Computed values

MoS2, sheet, +4% biaxial strain in its plane; DFT-PBE; strain energy 43.90 meV per atom; mean in-plane stress (σ$_{xx}$ + σ$_{yy}$)/2 (negative in compression) 5.649 N/m
α-sodium manganese dioxide (#12); DFT-PBE (remark: not the ground state); calculated density 4.018 g/cm3; avg. NN distance r$_{NN}$ 2.045 Å; unit cell dimension a 5.873 Å; cell length b 2.875 Å; cell parameter along the c axis 5.919 Å; β (conventional cell) 114.6 degrees; vs measured: a = 5.663, b = 2.86, c = 5.804 Å (X-ray powder diffraction, on the paper's own axes); NaMnO2 (β, Pmmn): density 4.2 g/cm³
Sn2GeSi5 (P-42m); DFT (LDA) (remark: doubtful); electron effective mass 0.13 m₀
Cu$_{2}$CdO$_{3}$ (#119); PET-OMat-S (machine-learned potential); incompressibility 102 GPa
Mg$_{2}$Ag$_{2}$CS (#99); PET-MAD-S 1.6 (machine-learned potential); E$_{f}$ 0.01 eV per atom
TiSi2C3 (P3m1), +2% uniaxial strain along [0001]; DFT-PBE (remark: doubtful: the k-points may have missed a band edge, or a crossing of bands); electron effective mass 1.10 m₀
Cs2AgGaCl6 (P4/mmm), at 3 GPa; DFT-PBEsol; unit cell dimension a 4.950 Å; cell parameter along the c axis 9.997 Å; calculated density 4.448 g/cm3; avg. NN distance r$_{NN}$ 2.610 Å; shortest Ag–neighbor distance in the first coordination shell 2.475 Å; maximum distance from Ag to its first-shell neighbors 2.475 Å
CdCr$_{2}$YO$_{6}$ (#6); DFT-r2SCAN; maximum site-projected spin moment 2.710 μB
Ni$_{3}$Pt$_{3}$FeMn (#115); DFT-PBEsol (remark: doubtful); spin polarisation in the vicinity of the Fermi level -21.99 %
MnScRbF$_{6}$ (#74); DFT-r2SCAN; magnetization M 0.00 μB per atom
V$_{6}$Li$_{3}$O$_{13}$ (#12); PBE+U; unit cell dimension a 12.01 Å; cell length b 3.994 Å; cell parameter along the c axis 10.35 Å; β (conventional cell) 100.6 degrees
ZnCdCaO$_{3}$ (#156), -4.5% biaxial strain in (0001), no Poisson relaxation; DFT-PBEsol; avg. NN distance r$_{NN}$ 2.025 Å; shortest Ca–neighbor distance in the first coordination shell 2.103 Å; maximum distance from Ca to its first-shell neighbors 2.183 Å
In3AlO6 (R3), +1% biaxial strain in the (10-10) plane; SevenNet-0 (machine-learned potential); strain energy 1.761 meV per atom; direction-averaged in-plane stress σ$_{ip}$ (positive for tension) 2.336 GPa
TaSe2, sheet; DFT (LDA); density of states within about 0.2 eV of the Fermi energy 0.795 states/eV per atom; average in-plane Young's modulus Y$_{2D}$ 92.01 N/m
Cd$_{3}$Y (#225), pressurized to 3 GPa; DFT-r2SCAN; lowest ω$_{opt}$(Γ) (< 0 if imaginary) 106.6 cm⁻¹
NaPO3 (R3m); rev-vdW-DF2; lowest ω$_{opt}$(Γ) (< 0 if imaginary) -95.49 cm⁻¹
rutile TiO2 (P42/mnm), +1% biaxial strain in the (001) plane; GFN1-xTB (tight binding); atomic volume 9.4 Å^3/atom; vs measured: unstrained TiO2 (P42/mnm): volume 10.39 Å³/atom (diffraction)
WBa$_{2}$O$_{5}$ (#62); DFT-PBE; calculated bandgap energy 2.80 eV; vs measured: band gap 3.9 eV (powder, UV-vis diffuse reflectance)
collinsite (MgCa$_{2}$H$_{4}$P$_{2}$O$_{10}$); RPBE+D3; calculated direct gap E$_{g}$,dir 6.066 eV
TiCuAl2 (Imm2), +4.5% uniaxial strain along [010]; EAM (force field) (remark: doubtful: it relaxed to a cell whose proportions differ from the given one's by over 8%); strain energy 11.32 meV per atom; uniaxial stress (tension positive) 4.943 GPa
ZnSnO3 (R32), started as R32; revPBE; electron effective mass 0.20 m₀
Ge$_{8}$SSe$_{3}$Te$_{4}$ (#6), uniaxial [010] strain of +0.8%; rev-vdW-DF2; maximum distance from S to its first-shell neighbors 2.568 Å; avg. transverse strain ε$_{T}$ -0.286 %
Pt$_{4}$SiGe$_{3}$ (#6); PET-OMat-S (machine-learned potential) (remark: without LO-TO splitting); maximum zone-center phonon frequency (no LO-TO splitting) 358 cm⁻¹
lithium hexafluoroarsenate (#148), (0001) biaxial strain, ε = -1.6%; PBE0@PBE; calculated bandgap energy 9.03 eV
antifluorite Rb2Se (Fm-3m), at 2 GPa; HSE06@PBE; calculated bandgap energy 2.85 eV
CuAg$_{2}$Co (#10), (010) biaxial strain, ε = +1.6%; DFT-PBEsol; density of states within about 0.2 eV of the Fermi energy 0.895 states/eV per atom; avg. Fermi velocity v$_{F}$ 3.070 10⁵ m/s; spin polarisation in the vicinity of the Fermi level -66.97 %; maximum site-projected spin moment 1.720 μB; strain energy 4.672 meV per atom
wurtzite CuCl (P63mc), +1% biaxial strain in the (0001) plane; GFN1-xTB (tight binding); atomic volume 21.1 Å^3/atom; vs measured: unstrained CuCl (P63mc): volume 21.25 Å³/atom (diffraction)
GaScO$_{3}$ (#161), in the unit cell of InGaO$_{3}$; DFT-r2SCAN; calculated bandgap energy 3.71 eV
indium phosphide, strained +2.4% in shear between [110] and [001]; PBE+D3(BJ); strain energy 1.940 meV per atom; σ$_{shear}$ 1.004 GPa
HfTi2Cr2N5 (R3m); DFT-PBE; density of states within about 0.2 eV of the Fermi energy 0.359 states/eV per atom; spin polarisation in the vicinity of the Fermi level -19.57 %; maximum site-projected spin moment 2.295 μB
VZrC$_{2}$ (#123); DFT-PBEsol; Debye temperature derived from elastic moduli 797.7 K
Sn$_{2}$CaPbO$_{6}$ (#123); PBE0@PBE; calculated direct gap E$_{g}$,dir 5.214 eV